Formula, Symmetry, System, Functional, Remark, Result, observed
monoclinic MnPd₂O₆, Pm, -, r2SCAN+U, -, largest local moment 2.64 Bohr magnetons; net magnetization 0.00 T; energy by which FM order is favored over the best competing order -11 meV per magnetic atom, -
Cs2CaPdCl6, I4/mmm, -, PBE, -, ρ 3.21 g cm⁻³; decomposition energy (negative if stable) 69 meV atom⁻¹; E_coh per atom 3.25 eV per atom, -
monoclinic RbVWCl₆, Cm, -, r2SCAN+U+rVV10, -, ρ 3.40 g cm⁻³, -
hexagonal MgAuAs, P6₃mc, -, r²SCAN, -, mean atomic volume 19.5 A^3/atom, -
monoclinic CsSbSe₂, C2/c, -, r2SCAN+rVV10, -, ρ 4.32 g cm⁻³; decomposition energy (negative if stable) 36 meV atom⁻¹; E_coh per atom 3.06 eV per atom, CsSbSe2 (P21/c): density 4.92 g/cm³ (direct density measurement)
HgBeF4, Fddd, -, r2SCAN+rVV10, -, ρ 6.44 g cm⁻³; decomposition energy (negative if stable) 20 meV atom⁻¹; E_coh per atom 3.93 eV per atom, -
Sc4Ru7Ge2As4, Fmm2, -, r²SCAN, -, mean atomic volume 15.6 A^3/atom, -
trigonal BaMgAsH, P31m, -, PBE, -, ρ 4.40 g cm⁻³; decomposition energy (negative if stable) -26 meV atom⁻¹; E_coh per atom 2.97 eV per atom, -
hexagonal NaBaP, P6₃/mmc, -, HSEsol, -, calculated min. direct gap 1.42 eV; ρ 3.84 g cm⁻³; decomposition energy (negative if stable) 60 meV atom⁻¹, -
orthorhombic BaSF, Cmce, -, r2SCAN+rVV10, -, mean atomic volume 23.4 A^3/atom, "BaSF (C2/m): volume 22.68 Å³/atom (293 K, diffraction)"
rhombohedral SrGeTe₃, R3̄, -, r2SCAN+rVV10, -, magnetization M 0.00 μB/atom, -
elpasolite Cs₂KCoF₆, -, -, r2SCAN+U, the magnetic order is undecided, magnetization M 0.40 μB/atom, -
orthorhombic potassium metasilicate, Cmcm, -, HSE06, -, calculated E_gap 5.47 eV, -
hexagonal NdPdSi, P6₃/mmc, -, PBE, -, mean atomic volume 21.7 A^3/atom, -
cubic strontium hafnium oxide, -, -, PBE, -, enthalpy of formation -3.29 eV per atom, "SrHfO3 (Pnma): formation enthalpy -426.26 kcal/mol, or -3.6969 eV/atom (298 K)"
orthorhombic CsAgO₂, Cmcm, -, r²SCAN, -, mean atomic volume 24.2 A^3/atom, -
orthorhombic Al₂B₂P₂O₁₁, Imm2, -, r²SCAN, -, magnetization M 0.00 μB/atom, -
monoclinic terbium orthoniobate, P2/c, -, r²SCAN, 4f moments left out, magnetization M 0.00 μB/atom, -
K2AgBSe4, P-1, -, PBE, -, mean atomic volume 35.1 A^3/atom, -
tetragonal Mn₄Zn₃Ga, P4/mmm, -, r²SCAN, -, enthalpy of formation -0.14 eV per atom, -
TmYbPt6B2, P4mm, -, PBE, -, shear modulus G 49.5 GPa; Young's modulus (Y) 136 GPa, -
triclinic (S₂OF₂)(CF₄), P1, -, r2SCAN+D3, -, enthalpy of formation -1.51 eV per atom, -
monoclinic CaGe₃Se₄, Pm, -, HSE06, -, calculated E_gap 0.98 eV, -
rhombohedral potassium manganese(II) phosphate, R3̄, -, r2SCAN+U, -, largest local moment 4.23 Bohr magnetons; net magnetization 0.00 T; energy by which FM order is favored over the best competing order -77 meV per magnetic atom, -
CsCuF6, R-3m, -, HSE06, -, magnetization M 0.00 μB/atom, -
RbBeP, Cmcm, -, r2SCAN+rVV10, -, magnetization M 0.00 μB/atom, -
trigonal Ti₂TaGeB₄, P3m1, -, r²SCAN, -, calculated E_gap 0.00 eV, -
triclinic MgNbF₆, P1̄, -, r²SCAN, -, largest local moment 0.49 Bohr magnetons; net magnetization 0.10 T; energy by which FM order is favored over the best competing order 0.0 meV per magnetic atom, -
orthorhombic YFO, Pnma, transition: Néel, r2SCAN linear response, -, Weiss temperature from linear-response exchange parameters -803 K; magnon band width W_mag (linear-response method) 99 meV; spin-wave velocity vsw from linear-response theory 34.2 km/s, -
cubic NiCrF₆, Pn3̄, -, r2SCAN+U, -, ρ 3.79 g cm⁻³; decomposition energy (negative if stable) 12 meV atom⁻¹, -
La3I5, C2/m, -, r2SCAN+rVV10, -, magnetization M 0.06 μB/atom, -
rhombohedral NaPrTe₂, R3̄m, -, PBE, 4f levels left out, calculated E_gap 1.14 eV, -